Calculated properties

hexagonal ordered Cd0.5Hg0.5O [P63/mmc] by DD-RSH-CAM+SOC => calculated smallest direct gap 2.940 eV
tetragonal ordered Ge0.5Si0.5C [P-4m2], -1.2% biaxial strain in the (001) plane by HSE06 hybrid DFT => calculated smallest direct gap 2.723 eV
half-Heusler ZrNiGe by r2SCAN meta-GGA => calculated smallest direct gap 1.261 eV
orthorhombic cadmium diphosphide (CdP2) [Pna21], -0.5% uniaxial strain along [010] by evGW0@r2SCAN => calculated smallest direct gap 2.551 eV; vs measured: unstrained CdP2 (P43212): band gap 2.06 eV (single crystal, 300 K)
orthorhombic antimony(III) fluoride (SbF3) [Ama2] by LDA (VWN) => calculated smallest direct gap 4.785 eV
trigonal YInW2O8 [P-3m1] by DD-r2SCANH (remark: doubtful: the result may owe much to the strain of another method's geometry) => calculated smallest direct gap 6.548 eV
monoclinic CdInGaSe2Te2 [C2] by GGA-PBEsol => calculated smallest direct gap 0.891 eV
monoclinic In5P2As2Sb [Cm], +1.6% uniaxial strain along [100] by HSE06 hybrid DFT => calculated smallest direct gap 0.349 eV
monoclinic Pb2HgSn3Se6 [C2/m], -3% uniaxial strain along [010] by HSE06 hybrid DFT => calculated smallest direct gap 0.720 eV
orthorhombic LuAlTa2O8 [Imm2] by GGA-PBEsol => calculated smallest direct gap 2.820 eV
trigonal Pb2CdS2Se [P3m1] by rev-vdW-DF2 => calculated smallest direct gap 0.676 eV
rhombohedral Pb3SnSe3Te [R3m], -2% biaxial strain in the (0001) plane by r2SCAN+rVV10 => calculated smallest direct gap 0.327 eV
trigonal LaLuCu2O4 [P-3m1] by HSE06 hybrid DFT => calculated smallest direct gap 4.061 eV
tetragonal Rb3CdH5 [I4/mcm] by revM06 => calculated smallest direct gap 5.737 eV
tetragonal ordered Sc0.875Al0.125N [I4/mmm] by HSEsol => calculated smallest direct gap 0.981 eV
trigonal AsNO [P32], on the lattice of PNO by HSE06 hybrid DFT => calculated smallest direct gap 4.720 eV
rhombohedral Ca3Sb2S4Te2 [R-3m] by B1WC => calculated smallest direct gap 1.679 eV
rock-salt magnesium telluride, +1.5% biaxial strain in the (111) plane by HSE06 hybrid DFT => calculated smallest direct gap 2.714 eV; vs measured: unstrained MgTe (F-43m): band gap 3.6 eV
wurtzite beryllium telluride, +0.75% biaxial strain in the (11-20) plane by PBEsol+D3(BJ) => calculated smallest direct gap 2.820 eV; vs measured: unstrained BeTe (F-43m): smallest direct gap 4.1 eV (298 K)
monoclinic SiSSe [C2/m] by HSE06+D3 => calculated smallest direct gap 3.834 eV
Cd3Zn2Se2Te3 [Imm2], +1% biaxial strain in the (010) plane by DFT-LDA => calculated smallest direct gap 0.518 eV
tetragonal BiSeO [I4/mmm], +2% uniaxial strain along [001] by HSE06 hybrid DFT => calculated smallest direct gap 1.262 eV
thortveitite-type scandium digermanate by optB88-vdW => calculated smallest direct gap 4.254 eV
tetragonal CsKRb2Li4Te4 [I4mm], +1.5% biaxial strain in the (001) plane by rev-vdW-DF2 => calculated smallest direct gap 2.179 eV
hexagonal BaCdOPo [P63mc], +0.75% biaxial strain in the (10-10) plane by HSE06 hybrid DFT => calculated smallest direct gap 1.432 eV
cubic Ba2LaAuO6 [Fm-3m] by AM05 => calculated smallest direct gap 1.912 eV
Ca3SnTe4 [I-42m] by B1WC => calculated smallest direct gap 2.299 eV
rhombohedral Mg2Cd3SeTe4 [R3m], +2.4% biaxial strain in the (10-10) plane, other dimensions held by r2SCAN meta-GGA => calculated smallest direct gap 0.937 eV
rhombohedral HgBe4Se2Te3 [R3m] by r2SCAN meta-GGA => calculated smallest direct gap 0.602 eV
2H delafossite copper(I) aluminate by r2SCANh => calculated smallest direct gap 3.691 eV
trigonal AlB2N3 [P3m1] by evGW0@r2SCAN => calculated smallest direct gap 6.245 eV
tetragonal KNaLiVTe4 [I-4] by r2SCANh => calculated smallest direct gap 1.220 eV